DFT results

| Formula | Symmetry | Case | lab value | Theory | Remark | Formation energy [eV atom⁻¹] |
|---|---|---|---|---|---|---|
| Pb2HfTiO6 | Amm2, No. 38 | - | - | GGA-PBE | doubtful: it includes the strain energy of another functional's geometry | -2.38 |
| FeCoNi6 | P4/mmm, No. 123 | - | - | MACE-MPA-0 (machine-learned potential) | - | -0.03 |
| ordered Ga0.75Al0.25As | Cm, No. 8 | Cm order with 46% unlike pairs | - | PBE+D3(BJ) | doubtful: it includes the strain energy of another functional's geometry | -0.32 |
| Ta3NbC2 | P21/m | - | - | SCAN | doubtful: it includes the strain energy of another functional's geometry | -0.62 |
| SnSi2 | Fm-3m, No. 225 | - | - | GGA-PBE | - | 0.74 |
| Zr2CN | C2/c, No. 15 | - | - | GGA-PBE | - | -1.52 |
| AgNi3In2 | P-6m2, No. 187 | - | - | GGA-PBE | - | -0.02 |
| SnBi2S2Te2 | I-4m2, No. 119 | - | - | PET-MAD-S 1.6 (machine-learned potential) | - | -0.18 |
| PtCd3Se3Te | P4/mmm, No. 123 | - | - | PET-OMat-S (machine-learned potential) | - | -0.27 |
| gamma-TiCu | - | - | formation enthalpy -19.2 kJ/mol (powder, high-temperature calorimetry) | GGA-PBE | - | -0.15 |
| SrFeO2 | P4/mmm | - | - | GGA-PBEsol | - | -2.03 |
| Ta2NbAl9 | Fmmm, No. 69 | - | - | GGA-PBE | - | -0.36 |
| Sc2BN3 | P63mc | - | - | DFT-LDA | doubtful: it includes the strain energy of another functional's geometry | -1.33 |
| HgPbS2 | P4/mmm, No. 123 | - | - | PBE+D3(BJ) | doubtful: it includes the strain energy of another functional's geometry | -0.38 |
| TiWS3Te | P3m1, No. 156 | - | - | PBE+D3(BJ) | - | -0.89 |
| SrReH9 | P63/mmc | - | - | GGA-PBE | - | -0.25 |
| hexagonal GaTe | - | - | GaTe (C2/m): formation enthalpy -78 kJ/mol (298 K, calorimetry) | PET-MAD-S 1.6 (machine-learned potential) | doubtful: it includes the strain energy of another functional's geometry | -0.46 |
| Ag3Au3Sn2 | R-3m, No. 166 | - | - | GGA-PBEsol | doubtful: it includes the strain energy of another functional's geometry | -0.03 |
| Hf3Nb2N5 | R-3m, No. 166 | - | - | PET-OMat-S (machine-learned potential) | - | -1.46 |
| Ru3Ga | I4/mmm, No. 139 | - | - | DFT-LDA | - | 0.01 |
| DyCo3B4O12 | R32, No. 155 | - | - | PBE+U | - | -2.37 |
| ordered InAs0.5Sb0.5 | P-4m2, No. 115 | - | - | GGA-PBE | - | 0.04 |
| RuOS | Cmmm, No. 65 | - | - | vdW-DF-C09 | - | -0.90 |
| Hf2GeSiO8 | Cmmm, No. 65 | - | - | MACE-MPA-0 (machine-learned potential) | - | -2.89 |